Zn9P2Se6 (space group Imm2), neutral missing Zn atom, Zn-rich by r²SCAN+rVV10 -> formation energy E_f 0.7 eV
Cu2Cd2Zn5GeS10 (space group Pmm2) by an optimally tuned hybrid (PBE-based, with a spin-orbit correction) -> computed optimally tuned hybrid-functional separation between the lowest direct gap and the fundamental gap 0.00 eV
CuGe2 (copper germanide) (space group Fm-3m) by r2SCAN -> bulk modulus B 95 GPa
InAl7Sb8 (indium aluminum antimonide) (space group C2) by r²SCAN+rVV10 -> bulk modulus B 56 GPa
Ra8SnO6 (radium tin oxide) (space group I4/mmm), (001) facet by r2SCAN (remark: on (001), C next to Ra, H to Ra and Sn) -> dissociative adsorption barrier of gas-phase CH4 (r2SCAN) 1.81 eV, kinetic barrier to dissociation of surface-bound CH4 with the r2SCAN meta-GGA 1.91 eV, r²SCAN transition state energy for dissociative chemisorption of CH4 1.81 eV, CH4 dissociated-state energy with the fragments next to each other (r2SCAN meta-GGA) 1.30 eV
Li3Hf2ZrIr3Si3 (space group P3m1) by TASK -> computed energy band gap 2.2 eV
SnSiI8 (space group P213) by HSE06 -> computed direct band gap 2.87 eV
Na6HfSn2S9 (space group C2/m), (30-1) surface by r²SCAN+rVV10 -> specific surface energy 0.5 J m⁻²
3C-SrIrO3, (100) facet by r2SCAN -> work function 5.2 eV; vs experiment: SrIrO3 (orthorhombic perovskite, Pnma): work function = 5.3 eV (film, XPS secondary electron cut-off)
GaAl(NH3)Se3 (space group P21), (001) facet by r²SCAN+rVV10 -> valence band maximum below the vacuum level 3.3 eV
HfNbTe4 (space group P2/m) by r2SCAN -> D_calc 7.12 g/cm^3, formation energy ΔE_cp relative to the most competing phases 51 meV/atom, cohesive energy (E_coh) 4.37 eV atom⁻¹, DOS(E_F) 0.43 per eV per atom
Rh2TiIn intermetallic (space group I4/mmm) by r2SCAN -> shear modulus 81 GPa, modulus of elasticity 213 GPa
Pm2SeO6 (space group P21/c) by the study of doping limits (r²SCAN, against HSE06's band edges) -> E_C − E_F at the n-type doping limit 1.26 eV, p-type doping limit above the VBM 1.00 eV
Mn2FeNiAl4 intermetallic (space group C2/m) by r2SCAN -> bulk modulus B 119 GPa
Ca3Sn2O7 (calcium tin oxide) (space group Amm2) by r2SCAN -> net magnetization 0.0 μ_B/atom
Ba4La4Cu4Ti4O23 (space group P4/mmm) by r2SCAN -> net magnetization 0.0 μ_B/atom